Mo2HF7 (I4_1md) by r2SCAN+U → mean atomic volume 16.8 Å³ per atom
PdTeCl (Pmmn) by HSEsol → mean atomic volume 26.6 Å³ per atom
cubic BaZrO3 (Pm-3m) by PBE → mean atomic volume 15.1 Å³ per atom [measured: volume 14.73 Å³/atom (diffraction)]
BaLu2ZnO5 (Immm) by r2SCAN → mean atomic volume 13.4 Å³ per atom
LiMgSbO4 (P2/c) by PBE → mean atomic volume 11.6 Å³ per atom
Rh4SbTe7 (P3m1) by optB86b-vdW → mean atomic volume 24.0 Å³ per atom
IrPtCu2Zn4 (P4/mmm) by r2SCAN → mean atomic volume 13.2 Å³ per atom
Cr3VS6 (R3) by r2SCAN → mean atomic volume 17.2 Å³ per atom
ThOF2 (P6_3/mmc) by r2SCAN+rVV10 → mean atomic volume 12.9 Å³ per atom
ZrCoNiGa (F-43m) by r2SCAN → mean atomic volume 14.1 Å³ per atom
BaPb2F6 (P321) by PBE0 → mean atomic volume 17.1 Å³ per atom
KSnCl3 (Pnma) by r2SCAN+rVV10 → mean atomic volume 29.7 Å³ per atom
YScMn4 (F-43m) by r2SCAN → mean atomic volume 18.9 Å³ per atom
GdNi3B (Pm-3m) by r2SCAN → mean atomic volume 12.9 Å³ per atom
MgIn2Se4 (R-3m) by r2SCAN+rVV10 → mean atomic volume 27.0 Å³ per atom
BeNb2N4 (I-4) by r2SCAN → mean atomic volume 13.0 Å³ per atom
Ta4Ni5Si3 (Amm2) by PBE → mean atomic volume 13.1 Å³ per atom
Cs2SrGe4 (I-4) by r2SCAN → mean atomic volume 38.2 Å³ per atom
SrAc2S4 (Cmcm) by r2SCAN → mean atomic volume 30.5 Å³ per atom
CoFe2TcO6 (R3) by r2SCAN+U → mean atomic volume 10.4 Å³ per atom
InOBr (Pmmn) by vdW-DF3-opt2 → mean atomic volume 21.5 Å³ per atom
BiAsPoO2 (P2_1/c) by r2SCAN+rVV10 → mean atomic volume 21.9 Å³ per atom
Ca4UTaO9 (P3c1) by r2SCAN → mean atomic volume 14.2 Å³ per atom
Y3Fe2AlSi2 (Cmcm) by r2SCAN → mean atomic volume 19.8 Å³ per atom
Ba3AgGaGeO8 (Cm) by r2SCAN+U → mean atomic volume 16.0 Å³ per atom
LiCoAs (P4/nmm) by r2SCAN → mean atomic volume 14.3 Å³ per atom
CoNbBr6 (P1) by r2SCAN+U+rVV10 → mean atomic volume 28.9 Å³ per atom
Cs2KInBr6 (Fm-3m) by r2SCAN+rVV10 → mean atomic volume 37.3 Å³ per atom
BaSrNCl (R-3m) by r2SCAN+rVV10 → mean atomic volume 24.9 Å³ per atom
ZnAl2GeP4 (P-42m) by r2SCANh → mean atomic volume 20.2 Å³ per atom
GeSe2 (Fdd2) by HSEsol → mean atomic volume 29.3 Å³ per atom
antiperovskite Fe3CuN by PBE → mean atomic volume 10.8 Å³ per atom